r2SCAN+rVV10 gives Tl3AgSe2 (space group P2_1/c) a magnetic moment of 0.0 μB per atom.
r2SCAN+rVV10 predicts that KCuSe (space group P6_3/mmc) has a magnetic moment of 0.0 μB per atom.
PBE gives KPO3 (space group Pnma) a magnetic moment of 0.0 μB per atom.
rev-vdW-DF2 gives bismuth oxide (Bi2O3) (space group R-3c) a magnetic moment of 0.0 μB per atom.
r2SCAN gives Lu2Fe14Co3 (space group R-3m) a magnetic moment of 2.2 μB per atom.
r2SCAN+rVV10 gives Cs2RaBaBr6 (space group Fm-3m) a magnetic moment of 0.0 μB per atom.
PBE gives BaTaNbO6 (space group P-31m) a magnetic moment of 0.0 μB per atom.
r2SCAN gives Sr3CrIr2O9 (space group P4/mmm) (remark: the magnetic order is undecided) a magnetic moment of 0.0 μB per atom.
r2SCAN+U predicts that Sr4Sn3VO12 (space group P2_1/m) (remark: the magnetic order is undecided) has a magnetic moment of 0.1 μB per atom.
PBE gives CuFeF6 (space group R32) a magnetic moment of 0.0 μB per atom.
r2SCAN predicts that ScCoAl (space group Pnma) has a magnetic moment of 0.0 μB per atom.
r2SCAN gives inverse Heusler Mn2CoSb a magnetic moment of 0.0 μB per atom. Experiment gives it a saturation moment per atom of 0.98 μB (polycrystal, 5 K, SQUID).
r2SCAN+U+rVV10 gives LiTi2Cl6 (space group P-1) (remark: the magnetic order is undecided) a magnetic moment of 0.3 μB per atom.
HSE06 predicts that T′-La2PdO4 (space group I4/mmm) has a magnetic moment of 0.0 μB per atom.
r2SCANh gives CsRu(PO4)2 (space group C2/m) a magnetic moment of 0.0 μB per atom.
BEEF-vdW gives Mn4OSe3 (space group I-42m) a magnetic moment of 0.0 μB per atom.
PBE predicts that VFe5Ga2 (space group I41/amd) has a magnetic moment of 0.4 μB per atom.
r2SCAN+U gives RbAuMo2F6 (space group Fm-3m) a magnetic moment of 0.0 μB per atom.
r2SCAN gives MoAl3 (space group Immm) a magnetic moment of 0.0 μB per atom.
r2SCAN predicts that Cs2NaNbF6 (space group Fm-3m) has a magnetic moment of 0.0 μB per atom.
PBE predicts that Hf2VO5 (space group Cmcm) has a magnetic moment of 0.0 μB per atom.
HSE06 gives NbI3 (space group P63/mcm) a magnetic moment of 0.0 μB per atom.
r2SCAN predicts that CuB3As2S2 (space group P-4m2) has a magnetic moment of 0.0 μB per atom.
r2SCAN+rVV10 predicts that nickel oxide (NiO) (space group Fm-3m) has a magnetic moment of 0.0 μB per atom.